Computed values

We ran r2SCAN meta-GGA on AlRuCe (114) in Pnma and found that its surface energy is 1.16 J/m². We ran r2SCAN meta-GGA on Al₃PdHf₂ (101̄0) in P6₃/mmc and found that its surface energy is 1.87 J/m². We ran the study of adsorption in HSE06 (starting from r2SCAN+rVV10's structures) on MnAg₃F₇ (010) in Cm and found that its adsorption energy of CO by HSE06 is -0.93 eV. We ran r2SCAN, of the electrons alone, at long wavelengths on CaTeO₄ in Pbcn and found that its refractive index is 1.803 and its birefringence is 0.141. We ran the study of doping limits (r2SCAN, against HSE06's band edges) on InBiS₃ in Pnma and found that its n-type doping limit below the conduction-band bottom is 0.03 eV. We ran HSE06 hybrid DFT on CuAgS in Cmcm and found that its calculated least direct gap is 1.20 eV, its calculated band gap with spin-orbit coupling is 1.20 eV, its density is 5.86 g/cm³ and its energy above competing phases is -7 meV/atom. When it is measured, the density is 6.33 g/cm³ (stromeyerite, calculated from X-ray cell). When CuAgS (room-temperature orthorhombic (beta), Cmc21) is measured, the band gap is 0.9 eV (optical diffuse reflectance). We ran r2SCAN+rVV10 on Sn₇RhAg₁₆Te₈S₁₆ (21̄0) in P1 (remark: may be polar) and found that its surface energy is 0.58 J/m². When ordered AgIn₀.₅Ga₀.₅Se₀.₅S₁.₅ in P1 is calculated with r2SCAN meta-GGA, the calculated band gap is 1.02 eV. We ran r2SCAN meta-GGA on CdCaO₂ in R3̄m and found that its density is 5.75 g/cm³, its energy above competing phases is 1 meV/atom and its cohesive energy is 4.45 eV/atom. We ran r2SCAN meta-GGA on GaNi₂Ho₆ (100) in Immm (spin-restricted) and found that its work function is 2.90 eV. We ran r2SCAN+rVV10 on Sn₃CuCa in Cmmm and found that its density is 6.21 g/cm³, its energy above competing phases is 15 meV/atom, its cohesive energy is 3.68 eV/atom and its states at Fermi level is 0.31 per eV per atom. When Pt₃Te₂ in Cmcm is calculated with r2SCAN meta-GGA, the net moment is 0.00 μB per atom. When the Liᵢ defect in Sc₂YN₃ in P3̄m1 is calculated with a hydrogen-like model (on r2SCAN's band mass) (remark: a hydrogen-like estimate), the defect's donor level, below the conduction-band bottom is 0.00 eV and the defect's deepest level, from the nearer band edge is 0.00 eV. When orthorhombic perovskite HfSrO₃ in Pnma is calculated with r2SCAN meta-GGA, the energy of formation is -3.68 eV per atom. When it is measured, the formation enthalpy is -426.26 kcal/mol, or -3.6969 eV/atom (298 K). We ran r2SCAN meta-GGA on Mo₇W₂₄Ge in Fm3̄m and found that its volume is 15.8 Å³ per atom. We ran r2SCAN+rVV10 on the (310) surface of C16 Zr2Ni in I4/mcm (no spin) and found that its surface energy is 2.15 J/m².